NaPd3Ge2 (space group Imma) was studied in r2SCAN meta-GGA, where its net magnetization equals 0.00 μB/atom.
Within HSE06 hybrid DFT, Li4Ca3Ge2N6 (space group C2/m, no. 12) is found to have a theoretical Eg (direct) of 3.93 eV.
Within r2SCAN meta-GGA, the (100) surface of cation-ordered orthorhombic zinc titanium nitride (remark: on (100), N next to Ti, H to N) is found to have an activation barrier Ea for NH3(ads) dissociation calculated with the r2SCAN functional of 0.26 eV, a r2SCAN saddle-point energy for NH3 dissociation of -1.44 eV and an adsorption energy ΔE_ads of NH3 dissociated into neighboring fragments, calculated with r2SCAN of -1.96 eV.
Within a hybrid's calculation of manganese's light (HSE06 ΔSCF on r²SCAN+U's structure, scaled to measurement), Cs2MgCl4 (space group Pnma) is found to have an emission energy Eem of Mn²⁺ of 2.21 eV.
Within r2SCAN meta-GGA, H_i in Mn12In4B3 (space group Im-3m, no. 229) is found to have a H-induced change in net cell magnetic moment (one atom added) of -1.19 Bohr magnetons and a decrease in total magnetic moment on adding one H atom of 1.19 Bohr magnetons.
SrZn7Sc16O32 (space group P-43m, no. 215) was studied in r²SCANh, where its mass density equals 4.36 g/cm^3 and its decomposition energy (negative if stable) equals 42 meV atom⁻¹.
The (111) surface of tungsten mononitride (space group Pm-3m, no. 221) was studied in r2SCAN meta-GGA, where its surface energy equals 2.76 J/m2.
CuIn2Al2F15 (space group P-1, no. 2) was studied in HSE06 hybrid DFT, where its theoretical band gap in the presence of spin-orbit coupling equals 3.74 eV.
Ba4IrO6 (space group R-3c, no. 167) was studied in r2SCAN meta-GGA, where its weighted surface energy γ̄ (Wulff shape) equals 0.78 J/m2, its Wulff area ratio A_{hkl}/A_total for the dominant form equals 39 %, its degree of flatness of the equilibrium particle shape equals 1, its crystal elongation from the Wulff construction equals 1.34, its Wulff crystal sphericity equals 0.93 and its nanoparticle formation energy (size 5 nm) equals -2.274 eV atom⁻¹.
Within LDA against the same mixture relaxed again, Nb10ZnAl4 (space group P42/mnm, no. 136) (compare: mixture) is found to have a LDA energy relative to the mixture of competing phases of -17 meV atom⁻¹.
Pb2SiO5 (space group C2/c, no. 15) was studied in HSE06 hybrid DFT, where its theoretical band-gap energy equals 2.90 eV.
Within r2SCAN meta-GGA, Ba2GaSbO6 (space group Fm-3m, no. 225) is found to have a high-frequency dielectric constant ε∞ (r2SCAN) of 4.56.